Simulation summary

Crystal & Space group & Functional & Remark & Result & expt. \\
\hline
ZnCd3SeTe3 & Pmm2, #25 & GLLB-SC & - & hole mass (harmonic mean over directions) 0.210 m_e & - \\
In2Te5(I) & - & r²SCAN+D3(BJ) & doubtful & hole mass (harmonic mean over directions) 0.388 m_e & - \\
CuAu-type GaCuS2 & - & r²SCAN & - & hole mass (harmonic mean over directions) 0.431 m_e; shear modulus (Hill average) 38.62 GPa; Young's modulus (Hill average) 100.9 GPa; elastic constant C11 150.9 GPa; elastic constant C12 41.68 GPa; elastic constant C13 69.89 GPa & GaCuS2 (I-42d): hole mass 0.69 m_e (single crystal, Hall-effect analysis) \\
ZnSbO2I & P21/m, #11 & PBEsol & doubtful & hole mass (harmonic mean over directions) 0.891 m_e & - \\
Li2SOH2 & Pmn21, #31 & N12 & - & hole mass (harmonic mean over directions) 0.950 m_e; shear modulus (Hill average) 16.34 GPa; Young's modulus (Hill average) 42.24 GPa; highest zone-centre vibration of the computed cell 3809 cm⁻¹; Poisson's ratio (Hill average) 0.292; longitudinal speed of sound in a polycrystal 5.819 km/s & - \\
La3H2FCl6 & Cm, #8 & rVV10 & doubtful & hole mass (harmonic mean over directions) 6.912 m_e & - \\
TiSiC2 & R3m, #160 & PBEsol & - & hole mass (harmonic mean over directions) 1.370 m_e; shear modulus (Hill average) 64.45 GPa; Young's modulus (Hill average) 173.6 GPa; elastic constant C11 348.7 GPa; elastic constant C12 112.8 GPa & - \\
Pb3SnMo4O16 & R3, #146 & r²SCAN & doubtful & hole mass (harmonic mean over directions) 4.394 m_e & - \\
TiP2O6F2 & P-3m1 & optB88-vdW & doubtful & hole mass (harmonic mean over directions) 1.992 m_e & - \\
MgNaTeI & P3m1, #156 & r²SCAN & doubtful & hole mass (harmonic mean over directions) 0.511 m_e & - \\
ZnLiPO4 & I-4, #82 & PBEsol & - & hole mass (harmonic mean over directions) 2.752 m_e; shear modulus (Hill average) 28.54 GPa; Young's modulus (Hill average) 74.94 GPa; elastic constant C11 94.68 GPa; elastic constant C12 41.46 GPa & - \\
FrBrCl & C2/m, #12 & AK13 & doubtful & hole mass (harmonic mean over directions) 2.449 m_e & - \\